DFT (PBEsol) run on ScRh4Ir [C2/m], wavelength: 633, thickness: 10 finished: lowest of the three principal plasma energies = 4.34 eV, ratio of the second-largest to the largest principal plasma energy = 0.98, reflectance (633 nm) = 76 %, plasmonic figure of merit −ε′/ε″ at 633 nm = 0.81, lightness in CIE L*a*b* colour space = 89, redness (a*) = -2
r2SCAN meta-GGA run on LiBe2GaS4 [I-42m] finished: high-frequency dielectric constant ε_∞ = 4.89, lowest optical phonon frequency at Γ = 170 cm⁻¹, ω_max(Γ) with LO–TO splitting = 608 cm⁻¹, mean wavenumber of the polar vibrational modes = 324 cm⁻¹
r²SCAN+D4 run on GaICl4 [C2/c] finished: V_zz(I) = 200.09 10²¹ V/m², EFG asymmetry parameter η at I = 0.05, frequency of the upper ¹²⁷I NQR line = 998.1 MHz
r2SCAN meta-GGA run on Lu2RuZn [P4/mmm] finished: ω_log (r2SCAN) = 11.2 meV, defect-free London length λ_L with the r2SCAN functional = 43 nm, r2SCAN superconducting coherence length in the clean limit = 3514 nm, λ × mean-squared phonon energy = 66 meV²
HSE06 with spin-orbit coupling run on Tl2HgSnSe4 [I-42m] finished: conduction-band-edge spin splitting calculated with HSE06 = 0.000 meV, HSE06+SOC band gap = 0.93 eV, valence-band-edge spin splitting calculated with HSE06 = 0.000 meV, Rashba parameter at the conduction band minimum (HSE06) = 0.05 eV Å, HSE06 Rashba coefficient α_R at the VBM = 0.00 eV Å, difference between the minimum direct gap and the fundamental gap (HSE06+SOC) = 0.00 eV; vs experiment: band gap = 1.26 eV
r2SCAN meta-GGA run on CsZnSb2 [P21/c], temperature: 300 finished: max. principal κ_L (300 K, BTE, r2SCAN) = 0.49 W/(m K), direction-averaged phonon thermal conductivity of the isotopically pure crystal at room temperature from the Boltzmann transport equation with r2SCAN = 0.34 W/(m K), mode-averaged phonon linewidth normalized by frequency at room temperature with the r2SCAN meta-GGA = 4.1 %, off-diagonal share of κ_lat at room temperature with the r2SCAN meta-GGA = 27 %, 4-phonon to total scattering rate ratio for heat-carrying modes (phonon BTE, r2SCAN, 300 K) = 21 %, phonon mean free path at 50% cumulative lattice thermal conductivity at room temperature (BTE, r2SCAN) = 7.3 nm
r2SCAN meta-GGA run on BeAl2SnAs4 [I-4] finished: net magnetization = 0.00 μ_B/atom
DFT (PBEsol) run on LiSc3Al3Ge2 [P-62m] finished: density = 3.96 g cm⁻³, Fermi-level density of states = 0.38 per eV per atom
HSE06 hybrid DFT run on Ba2CdAs2 [Cmc21] finished: net magnetization = 0.00 μ_B/atom
r²SCAN, for the best-conducting or the mean polarisation run on Li4AgH3 [R-3m], wavelength: 633, thickness: 10 finished: energy of the lowest-lying plasmon mode for the most conducting or the mean polarization = 2.75 eV, photon energy for an interband contribution of 1 to the imaginary permittivity (light polarized along the best-conducting direction or polarization-averaged) = 0.50 eV
the Bethe-Salpeter equation (on r²SCAN's bands) run on Ge(NH2)2 [Cmc21] finished: energy offset ΔE of the lowest optically bright exciton from the lowest singlet state = 0.000 meV, energy spacing from the lowest singlet exciton (S_1) to the first nondark one = 0.000 meV, total oscillator strength density of the lowest-lying bright exciton = 5.05 per nm³, oscillator strength of the first bright exciton along its strongest polarization direction = 15.1 per nm³
r2SCAN meta-GGA run on K3AuHgC16 [P-6m2] finished: density = 3.63 g cm⁻³, energy relative to competing phases = -8 meV atom⁻¹, Fermi-level density of states = 0.23 per eV per atom
r2SCAN meta-GGA run on CuGePS [Pca21] finished: atomic volume = 18.7 Å3/atom
r²SCAN+rVV10 run on defect chalcopyrite HgIn2Te4 finished: density = 6.35 g cm⁻³, energy relative to competing phases = -16 meV atom⁻¹, cohesion energy = 2.67 eV per atom; vs experiment: density = 6.3 g/cm³ (defect chalcopyrite, structure assignment uncertain)
DFT (PBEsol) run on NiRhIr [Imm2] finished: calculated energy gap = 0.00 eV
r2SCAN meta-GGA run on Sr2Rh2Ir3B4 [F222] finished: atomic volume = 14.4 Å3/atom
r2SCAN meta-GGA run on Lu2IrHg [P4/mmm] finished: atomic volume = 21.1 Å3/atom
HSE06, of the electrons alone, at long wavelengths run on cubic cesium antimonide finished: Δn = 0.000, index of refraction (n) = 2.530; vs experiment: Cs3Sb (phase not stated): refractive index = 2.96 (at 532 nm)
r²SCAN+rVV10 run on BaIn2Te [Cmcm] finished: spectral bandwidth of optical hyperbolicity = 0.61 eV, CIELAB chroma = 14, lightness in CIE L*a*b* colour space = 80, redness (a*) = -2, yellowness (b*) = 14, lowest of the three principal plasma energies = 2.40 eV
r²SCAN, at 300 K with vibrations run on Dy2Pd3Ga5 [Ibam] finished: mean atomic volume at room temperature (r²SCAN, lattice vibrations included) = 18.31 Å3/atom
r²SCAN+rVV10 run on Ga2OSe2 [P-3m1] finished: calculated energy gap = 2.41 eV
HSE06 hybrid DFT run on NaBF4 (sodium tetrafluoroborate) [I41/a] finished: calculated energy gap = 10.51 eV
r²SCAN, of the electrons alone, at long wavelengths run on TlInSe2 [R-3m] finished: index of refraction (n) = 3.286, Δn = 0.472; vs experiment: TlInSe2 (I4/mcm): refractive index = 2.99 (at 1150 nm, in the basal plane, Sellmeier fit to earlier ellipsometry data)
r²SCAN+rVV10 run on AlB2-type YB2 [P6/mmm] finished: lowest of the three principal plasma energies = 4.81 eV, α_sol (flat surface) = 54 %, plasmonic figure of merit −ε′/ε″ at 633 nm = 0.00, reflectance (633 nm) = 36 %, visible light transmission (VLT) at 10 nm film thickness = 48 %, ΔR between polarizations at 633 nm = 9 points